Simulation summary

crystal & space group & observed & method & result \\
\hline
β-Ga2Se3 & Cc & a = 6.66 Å (diffraction structure determination, on the paper's own axes) & BLYP & cell parameter a 6.989 angstrom; lattice constant b 12.362 angstrom; unit-cell edge length c 6.928 angstrom; lattice angle β 108.44 deg \\
tetragonal Au$_2$Y & I4/mmm & a = 3.691, c = 8.959 Å (MoSi2 type) & revPBE & cell parameter a 3.780 angstrom; unit-cell edge length c 9.128 angstrom \\
monoclinic V$_4$Ba$_2$Te$_3$O$_{18}$ & C2/c & - & optB86b-vdW & cell parameter a 19.913 angstrom; lattice constant b 5.554 angstrom; unit-cell edge length c 14.752 angstrom; lattice angle β 98.89 deg \\
tetragonal manganese distannide & I4/mcm & a = 6.659 Å (CuAl2 (C16) type, X-ray diffraction) & vdW-DF-cx & cell parameter a 6.529 angstrom; unit-cell edge length c 5.336 angstrom \\
hexagonal chromium monohydride & P6$_3$/mmc & a = 2.719, c = 4.433 Å (powder, 8 K, neutron diffraction) & revPBE+D3 & cell parameter a 2.630 angstrom; unit-cell edge length c 4.276 angstrom \\
dwornikite (NiSO$_4$·H$_2$O) & - & a = 6.829, b = 7.605, c = 7.463 Å (monoclinic kieserite type (alpha), single crystal, 293 K, C2/c setting, single-crystal XRD, on the paper's own axes) & r2SCAN0 & cell parameter a 6.744 angstrom; lattice constant b 7.647 angstrom; unit-cell edge length c 7.379 angstrom; lattice angle β 116.74 deg \\
orthorhombic CdEuGeSe$_4$ & Ama2 & a = 10.752, b = 10.627, c = 6.674 Å (293 K, X-ray diffraction, on the paper's own axes) & hybrid DFT (HSE06) & cell parameter a 10.904 angstrom; lattice constant b 10.768 angstrom; unit-cell edge length c 6.709 angstrom \\
α-molybdenum disilicide & - & a = 3.203, c = 7.877 Å (tetragonal) & DFT-PBEsol & cell parameter a 3.190 angstrom; unit-cell edge length c 7.820 angstrom \\
triclinic potassium tetraborate & P$\bar{1}$ & - & RPBE & cell parameter a 6.667 angstrom; lattice constant b 10.002 angstrom; unit-cell edge length c 10.693 angstrom; α 88.97 deg; lattice angle β 77.29 deg; unit-cell parameter γ 78.97 deg \\
cubic ytterbium & Fm$\bar{3}$m & a = 5.46 Å (fcc, 298 K) & r2SCAN+D3 & cell parameter a 5.140 angstrom \\
fluorite cadmium fluoride & - & a = 5.384 Å (before shock compression) & r2SCAN0 & cell parameter a 5.360 angstrom \\
Heusler MnRu$_2$Si & - & a = 5.887 Å (powder) & r2SCAN0 & cell parameter a 5.876 angstrom \\
PrAs & Fm-3m & a = 6 Å (NaCl type (B1)) & PBE+D3 & cell parameter a 6.020 angstrom \\
V2GeC & P63/mmc & a = 2.999, c = 12.242 Å (293 K, powder XRD) & OFR2 & cell parameter a 2.998 angstrom; unit-cell edge length c 11.967 angstrom \\
orthorhombic ZnSO$_4$·7H$_2$O & P2$_1$2$_1$2$_1$ & - & rev-vdW-DF2 & cell parameter a 6.703 angstrom; lattice constant b 11.858 angstrom; unit-cell edge length c 12.011 angstrom \\
cubic Laves phase Fe$_2$Gd & - & a = 7.393 Å (powder, energy-dispersive XRD at zero pressure) & DFT (r2SCAN) & cell parameter a 7.381 angstrom \\
rock-salt rubidium iodide & Fm$\bar{3}$m & a = 7.346 Å (NaCl type) & r2SCANh & cell parameter a 7.400 angstrom \\
monoclinic potassium tungstate & C2/m & a = 12.39, b = 6.105, c = 7.56 Å (crystal structure determination, on the paper's own axes) & DFT-PBE & cell parameter a 12.557 angstrom; lattice constant b 6.254 angstrom; unit-cell edge length c 7.681 angstrom; lattice angle β 116.20 deg \\
monoclinic gallium telluride & C2/m & a = 17.404, b = 4.077, c = 10.456 Å (on the paper's own axes) & revTPSS & cell parameter a 18.232 angstrom; lattice constant b 4.089 angstrom; unit-cell edge length c 10.808 angstrom; lattice angle β 108.01 deg \\
cubic Cu$_3$Pt & Pm$\bar{3}$m & a = 3.68 Å (cP4) & LAK & cell parameter a 3.761 angstrom \\
cubic praseodymium dihydride & Fm$\bar{3}$m & a = 5.518 Å & DFT-PBEsol & cell parameter a 5.495 angstrom \\
K3CdB5O10 & P21/c & - & rev-vdW-DF2 & cell parameter a 7.526 angstrom; lattice constant b 19.012 angstrom; unit-cell edge length c 8.376 angstrom; lattice angle β 119.74 deg \\
cesium silver indium chloride double perovskite & Fm$\bar{3}$m & a = 10.47 Å (cubic double perovskite (elpasolite), 300 K, powder XRD) & r2SCAN+D4 & cell parameter a 10.473 angstrom \\
senarmontite (antimony trioxide) & - & a = 11.152 Å (senarmontite, cubic, 299 K) & PBE+D3 & cell parameter a 11.113 angstrom \\
niningerite (magnesium sulfide) & - & a = 5.191 Å (NaCl type) & BEEF-vdW & cell parameter a 5.249 angstrom \\
orthorhombic palladium monogermanide & - & a = 5.782, b = 3.481, c = 6.259 Å (diffraction, on the paper's own axes) & DFT (r2SCAN) & cell parameter a 5.804 angstrom; lattice constant b 3.564 angstrom; unit-cell edge length c 6.295 angstrom \\
tetragonal Au$_2$Ho & I4/mmm & a = 3.676, c = 8.934 Å (CaC2 type) & LAK & cell parameter a 3.777 angstrom; unit-cell edge length c 9.188 angstrom \\
pyrite-type PtSb2 & Pa-3 & a = 6.44 Å (pyrite type) & PBE0 & cell parameter a 6.461 angstrom \\
cadmium germanium phosphide chalcopyrite & - & a = 5.741, c = 10.775 Å & OFR2 & cell parameter a 5.735 angstrom; unit-cell edge length c 10.805 angstrom \\
cubic Al$_2$Fe$_3$Si$_3$O$_{12}$ & Ia$\bar{3}$d & a = 11.526 Å (almandine) & optB86b-vdW & cell parameter a 11.554 angstrom \\
LiI & Fm-3m & a = 6 Å (rock salt, X-ray diffraction) & DFT (r2SCAN) & cell parameter a 6.023 angstrom \\
alpha-samarium & R$\bar{3}$m & a = 3.626, c = 26.18 Å (Sm type, rhombohedral, 298 K, hexagonal axes) & LAK & cell parameter a 3.770 angstrom; unit-cell edge length c 27.114 angstrom \\